Computed values

Tm2O2Se (P-3m1), temperature: 300, carriers: holes, doping: 19; phonons at Γ and the response to a field (PBEsol); low-frequency dielectric constant used as input to AMSET: 13.6; effective polar phonon frequency in energy units: 47 meV
K$_{2}$SnGeH$_{6}$ (Pmc2$_{1}$); r²SCAN+rVV10; enthalpy of formation: -0.16 eV atom⁻¹
MgPd3H (Pm-3m); PET-OMAD, quasi-harmonic to first order, on a structure that the potential relaxed and DFT didn't; MLIP-predicted c-axis CTE at 300 K: 15.7 ppm/°C
NbO2(ClO2) (P21/m); r²SCAN+rVV10; total (electronic + ionic) dielectric constant: 31.5
Zn$_{2}$SnAs$_{2}$ (P$\bar{3}$m1); r2SCAN; ρ: 6.22 g/cm3; energy above the convex hull of competing phases: 97 meV/atom; total density of states (TDOS) at E$_{F}$: 0.09 per eV per atom
NaMgBN$_{2}$ (I$\bar{4}$m2); r2SCAN; enthalpy of formation: -0.79 eV atom⁻¹
PbTaS$_{2}$ (P6$_{3}$/mmc); r²SCAN+rVV10, for the best-conducting or the mean polarisation (remark: above a zero of ε1 at 1.87 eV that is too damped to count); energy ħω_pl of the lowest plasma resonance (highest-conductivity or mean polarisation): 18.98 eV
C54 TiSi2 (Fddd); r2SCAN; magnetization M: 0.00 Bohr magnetons per atom
alpha-PbO2-type ZnF$_{2}$; r2SCAN; ρ: 5.05 g/cm3; energy above the convex hull of competing phases: -2556 meV/atom; atomization energy per atom: 3.66 eV atom⁻¹ [expt.: ZnF2 (P42/mnm): cohesive energy = 3.63 eV per atom (heats of formation); ZnF2 (tetragonal, P42/mnm): density = 4.9 g/cm³]
YBiO$_{2}$Cl$_{2}$ (P2$_{1}$/m); HSE06; calculated energy band gap: 5.06 eV
HfOsP (P$\bar{6}$2m); PBEsol, at 300 K with vibrations; PBEsol volume at 300 K including vibrational effects: 14.95 Å³ per atom
PbO (Ibam); r2SCAN; enthalpy of formation: -1.23 eV atom⁻¹ [expt.: PbO (β (yellow)): formation enthalpy = -51.94 kcal/mol (298 K)]
Lu$_{4}$Nb$_{3}$VO$_{16}$ (P2); r²SCAN+rVV10; ρ: 7.75 g/cm3; energy above the convex hull of competing phases: 22 meV/atom; atomization energy per atom: 7.13 eV atom⁻¹
DyMgIn (P$\bar{6}$2m); r2SCAN; ρ: 6.64 g/cm3; energy above the convex hull of competing phases: -82 meV/atom; total density of states (TDOS) at E$_{F}$: 0.13 per eV per atom
double perovskite Sr$_{2}$MgMoO$_{6}$ (I4/m); HSE06; calculated energy band gap: 3.65 eV [expt.: band gap = 2.7 eV (powder, diffuse reflectance)]
ScReC$_{2}$ (R$\bar{3}$m); r2SCAN; calculated energy band gap: 0.00 eV
Tl4BaI6 (P4/mnc); r²SCAN+rVV10; ρ: 6.41 g/cm3; atomization energy per atom: 2.88 eV atom⁻¹
NbTeSe (P3m1); r²SCAN, for the best-conducting or the mean polarisation (remark: above a zero of ε1 at 0.70 eV that is too damped to count); energy ħω_pl of the lowest plasma resonance (highest-conductivity or mean polarisation): 19.19 eV
Sc3TcAl3Ge2 (P-62m); PBEsol with the coupling to phonons; electronic specific heat coefficient γ: 11.98 mJ/(mol K²)
HfS3 (P21/m); r²SCAN, of the electrons alone, at long wavelengths; n$_{max}$ − n$_{min}$: 0.510; refractive index (RI): 2.608
Sr(PF$_{6}$)F (P2$_{1}$/m); r2SCAN; enthalpy of formation: -3.32 eV atom⁻¹
LiAlS$_{2}$ (Pmc2$_{1}$); r2SCAN; magnetization M: 0.00 Bohr magnetons per atom
Ca$_{2}$PtAg (Fm$\bar{3}$m); r2SCAN; enthalpy of formation: -0.64 eV atom⁻¹
RbVTeO$_{6}$ (P4$_{1}$); r2SCAN; ρ: 4.75 g/cm3; energy above the convex hull of competing phases: 21 meV/atom; atomization energy per atom: 4.61 eV atom⁻¹
CaAu$_{2}$Si$_{2}$ (I4/mmm); r²SCAN, from the optical spectrum; plasma frequency of the conduction electrons: 5.72 eV
KAg$_{2}$As (I4/mmm); r2SCAN; ρ: 4.78 g/cm3; energy above the convex hull of competing phases: 61 meV/atom
Cu2ZnSiTe4 (I-4); HSE06; enthalpy of formation: -0.32 eV atom⁻¹
Ge2TeSe (Cm); r2SCAN; mean atomic volume: 25.9 Å³ per atom
TeSe$_{2}$ (C2); r²SCAN+D4; ρ: 5.39 g/cm3
CsTa2O5F (I-4m2); r²SCAN+rVV10; enthalpy of formation: -3.16 eV atom⁻¹
Cr$_{3}$Zn$_{2}$C (P4$_{1}$32); r2SCAN; highest magnetic moment on any atom: 2.46 Bohr magnetons; saturation magnetic polarisation J$_{s}$: 0.38 T; Fermi-level spin polarization magnitude: 26 %; energy of the lowest non-ferromagnetic order relative to the ferromagnetic state: -288 meV per magnetic atom
Nb$_{4}$C$_{3}$S (P3m1); isotropic Eliashberg theory in PBEsol; superconducting transition temperature from isotropic Eliashberg theory: 5.7 K